Simulation summary

| formula | symmetry | system | functional | remark | result | experiment |
|---|---|---|---|---|---|---|
| Ba2AlTaO6 | P4/mmm | +5.4% shear strain between [100] and [001] | TPSS | doubtful | electron effective mass m* 0.43 m₀ | - |
| As4Ga5P | R3m | under biaxial strain of +1.5% in the (0001) plane | GFN1-xTB (tight binding) | - | cell volume per atom 24 Å3/atom | - |
| double perovskite barium iron molybdenum oxide | Fm-3m | - | GGA-PBE | - | density of states N(E) averaged over approximately EF ± 0.2 eV 0.210 states/eV per atom; spin polarisation in the vicinity of the Fermi level -100 %; maximum local spin moment 3.713 μ_B | ordered moment = 4.1 μB (for Fe, 10 K, neutron powder diffraction) |
| AlFePtRh | Pmmm | - | DFT-LDA | - | net magnetization 0.9 μB per atom | - |
| CoAu2Cu | C2/m | - | EAM (force field) | - | cell volume per atom 14 Å3/atom | - |
| Ge2PbSn | Pmm2 | - | GGA-PBE | - | calculated band gap 0.0 eV | - |
| VS2 (vanadium(IV) sulfide) | - | isolated sheet | GGA-PBE | without LO-TO splitting | highest optical phonon frequency at Γ 427 cm⁻¹ | - |
| CuK2Sb | Cmcm | under biaxial strain of +2% in the (001) plane | PBE0 | - | calculated band gap 2.4 eV | - |
| MoTe4Ti | P-3m1 | - | rev-vdW-DF2 | - | density of states N(E) averaged over approximately EF ± 0.2 eV 0.494 states/eV per atom | - |
| GeSb2Te4 | - | sheet, +3% biaxial strain in its plane | MS2 | doubtful | CBM depth below vacuum 5.2 eV | - |
| CoGa8Y2 | P4/mmm | under biaxial strain of +1.6% in the (110) plane | DFT-LDA | - | cell volume per atom 17 Å3/atom | - |
| Co3Cs4F12Zn | C2 | - | PBE+U | - | maximum local spin moment 2.790 μ_B | - |
| Al3As2Sb | P3m1 | - | PET-OMAD-S (machine-learned potential) | - | lowest zone-centre optic mode frequency (negative when imaginary) 53.12 cm⁻¹ | - |
| Os2ReSi2Y | Cmmm | 4.5 GPa | optB86b-vdW | - | density of states N(E) averaged over approximately EF ± 0.2 eV 0.693 states/eV per atom | - |
| Al5CuMoW | P4/mmm | - | SevenNet-l3i5 (machine-learned potential) | - | lowest zone-centre optic mode frequency (negative when imaginary) 91.20 cm⁻¹ | - |
| Ag2AsBaP | I4mm | - | GGA-PBEsol | - | crystallographic density Dx 7.047 g/cm3; average nearest-neighbor distance ⟨dNN⟩ 2.708 angstrom; a-axis length 4.472 angstrom; unit-cell parameter c 10.81 angstrom; Ag-site bond length averaged over the 4 nearest neighbours 2.671 angstrom | - |
| NaNbO2 | P3m1 | - | SevenNet-0 (machine-learned potential) | - | energy relative to the P63/mmc ordering 528.9 meV per atom | - |
| BeS (beryllium monosulfide) | P63/mmc | - | GGA-PBE | - | cell volume per atom 12 Å3/atom | - |
| BaCaO6Ti2 | P4/mmm | under biaxial strain of +3% in the (110) plane | rigid-ion Morse (force field) | - | energy difference ΔE with respect to the unstrained lattice 22.37 meV per atom; average in-plane stress (tensile positive) 9.398 GPa | - |
| CdMoO6Te | P-421m | under biaxial strain of +1.2% in the (001) plane | PBE+D3(BJ) | - | energy difference ΔE with respect to the unstrained lattice 1.860 meV per atom; average in-plane stress (tensile positive) 1.950 GPa | - |
| Ni (nickel) | - | - | PBE+SOC | - | net magnetization 0.6 μB per atom | saturation moment per atom = 0.62 μB (fcc) |
| Cd2MgSeTe2 | P3m1 | under uniaxial strain of -0.8% in the [1-100] direction | GGA-PBEsol | - | cell volume per atom 31 Å3/atom | - |
| SiGe | P-3m1 | - | GFN1-xTB (tight binding) | - | bulk elastic modulus 78 GPa | - |
| L10 AuCu | - | under biaxial strain of +1% in the (001) plane | r²SCAN | doubtful | avg. Fermi velocity vF 9.960 10⁵ m/s; energy difference ΔE with respect to the unstrained lattice 1.501 meV per atom | - |